Simulation summary

1. TaSiC2 [P63mc], neutral tantalum antisite on the silicon site, simulation box of 32 atoms: DFT (PBEsol) mean outward shift of the defect site's first shell of neighbours 0.120 Å, largest shift of a host atom 0.161 Å
2. C49 titanium disilicide: LAK density of states within about 0.4 eV of the Fermi level 0.252 states/eV per atom
3. ordered YSc2Al0.5In0.5N4 [P-1]: DFT (PBE) hole mass (harmonic mean over directions) 0.474 m_e, energy of mixing from YSc2InN4 and YSc2AlN4 in the C2/m structure 8.872 meV/atom
4. hafnium(IV) silicate [P21], boron substitutional on silicon (site 1 of 2), substitution level 1/4: DFT (PBEsol) lattice constant a 7.795 Å, lattice constant b 7.616 Å, lattice constant c 7.623 Å, mean distance from the doped site to its 4 nearest neighbours 1.460 Å, change in volume per atom -9.426 %
5. Ga6P5As(100) [C2], 11.8-Å-thick slab: DFT (PBE) mean distance to the nearest neighbour 2.373 Å, distance between the film's outermost nuclei 10.23 Å, shortest distance between two atoms 2.349 Å
6. BaTeO4 [I41/a]: DFT (PBE) (remark: doubtful) mean distance from Te to its 4 nearest neighbours 1.837 Å
7. Mg2CdZnTe4 [P3m1]: HSE06@PBE calculated widest gap near the Fermi level 1.956 eV, calculated gap between filled and empty levels 1.956 eV
8. chalcopyrite silver selenogallate: DFT (PBE) calculated gap between filled and empty levels 0.192 eV, calculated widest gap near the Fermi level 0.212 eV [expt.: band gap 1.83 eV]
9. Ge2BiSb3Te8 [Pm], sheet, number of layers: 2: rev-vdW-DF2 mean distance to the nearest neighbour 2.980 Å, height between the outermost atoms 25.09 Å, mean spacing of the layers 13.95 Å
10. BaAl4 [I4/mmm]: SevenNet-0 (machine-learned potential) formation energy -0.26 eV per atom [expt.: formation enthalpy -28 kcal/mol (298 K)]
11. ordered Cd0.5Zn0.5S(11-20) [P3m1], 7.9-Å-thick slab: DFT (PBEsol) ionization potential 6.15 eV
12. NaLi5Cl4Br2 [C2/m]: DFT (PBEsol) formation energy -1.79 eV per atom
13. diamond cubic elemental silicon [Fd-3m]: DFT (PBEsol) shear modulus (Hill average) 61.22 GPa, Young's modulus (Hill average) 150.8 GPa, elastic constant C11 156.2 GPa, elastic constant C12 62.38 GPa, elastic constant C44 73.18 GPa, Poisson's ratio (Hill average) 0.232 [expt.: shear modulus 64.1 GPa, Young's modulus 165 GPa (bulk), C11 166 GPa (diamond, ultrasonic wave propagation), C12 63.9 GPa (diamond cubic, single crystal, 300 K, picosecond acoustics phonon imaging), C44 79.51 GPa (single crystal, 298 K, pure, ultrasonic), Poisson's ratio 0.27 (single crystal, in (100) plane)]
14. Pb5SnS3Se3 [P1], P substituting for S (next to 5 Pb and 1 Sn), 1 in 6: MACE-MPA-0 (machine-learned potential) substitution energy 1.48 eV
15. CoNiCu [Imm2], (010) surface, 3.5 Å film: DFT (PBE) calculated band gap 0.00 eV
16. CoCu [P2/m], (001) surface, 22.3 Å film: MEAM (force field) surface energy 1.37 J/m²
17. Zn5S3SeTe [Cm], neutral Se-on-S antisite (site 3 of 3), 30-atom cell, from the pure elements: DFT (PBE) formation energy 0.13 eV
18. VSSe [P3m1], sheet, number of layers: 4: PBE+D3(BJ) calculated band gap 0.00 eV
19. RbFe2As2 [I4/mmm]: DFT (PBEsol) density of states within about 0.2 eV of the Fermi level 0.823 states/eV per atom, spin polarisation near the Fermi level -65.55 %, largest spin moment on one atom 0.845 μB
20. CdCl2-type NiI2 [R-3m]: vdW-DF-cx largest spin moment on one atom 1.192 μB [expt.: ordered moment 1.6 μB (for Ni, at 4.2 K)]
21. ordered AlP0.25As0.75 [Amm2]: PET-OMAD-S (machine-learned potential) volume 22.3 Å³ per atom
22. boron nitride [P-6m2], sheet, number of layers: 2: HSE06@PBE (remark: doubtful) electron affinity 0.96 eV [expt.: BN (cubic, F-43m): electron affinity -0.3 eV]
23. ordered Cs0.5Rb0.5BC7 [Imm2]: DFT (PBEsol) mean electron effective mass 0.10 electron masses
24. Ga3AsSb2 [P3m1], zinc substitutional on gallium (next to 3 As and 1 Sb), substitution level 1/12: PET-OMAD-S (machine-learned potential) substitution energy 0.28 eV
25. Zr2Ti2NbN5 [Immm]: PET-OMAD-S (machine-learned potential) shear modulus (Hill average) 133.8 GPa, Young's modulus (Hill average) 342.3 GPa, Poisson's ratio (Hill average) 0.279, longitudinal speed of sound in a polycrystal 7.943 km/s, transverse speed of sound in a polycrystal 4.398 km/s, elastic Debye temperature 664.3 K
26. Ti8Al2C3N3 [P3m1]: rSCAN (remark: doubtful: it includes the strain energy of another functional's geometry) formation energy -1.32 eV per atom
27. BaSrZrTiO6 [I-4]: DFT (PBEsol) formation energy -3.31 eV per atom
28. akimotoite (magnesium metasilicate) [R-3]: rigid-ion Morse (force field) bulk modulus 189 GPa [expt.: bulk modulus 212 GPa (ilmenite, 300 K)]
29. Ca2Si [Fm-3m], (111) surface, 16.6 Å film: PET-OMAD-S (machine-learned potential) surface energy 0.49 J/m²
30. B20 manganese silicide: DFT-LDA density of states within about 0.2 eV of the Fermi level 0.946 states/eV per atom, spin polarisation near the Fermi level -7.58 %, largest spin moment on one atom 0.610 μB [expt.: ordered moment 0.4 μB (cubic B20, for Mn, helimagnetic ordered state)]
31. Zr2IrAuSn2(11-20) [R3m], 4.5-Å-thick slab: DFT (PBE) electron affinity 3.94 eV
32. NbSiC2(11-20) [R3m], 8.0-Å-thick slab: DFT (PBE) work function 3.98 eV